First-principles data

Calculations on Zr3CN2 (P21/m) with r2SCAN meta-GGA yield a volume of 12.4 Å³/atom.

Calculations on Na2Li2B2O5 (P1) with DFT (PBE) yield a volume of 10.5 Å³/atom. In experiments on Na2Li2B2O5 (Cmcm), the volume is 10.07 Å³/atom (296 K, diffraction).

With PET-MAD-S 1.6+D3(BJ) (machine-learned potential), we obtain for rhombohedral aluminum carbide a volume of 11.4 Å³/atom. Experiment gives Al4C3 (R-3m) a volume of 11.42 Å³/atom (diffraction).

Calculations on body-centered tetragonal indium with DFT (PBE) yield a volume of 27.7 Å³/atom. Experiment gives it a volume of 26.14 Å³/atom (diffraction).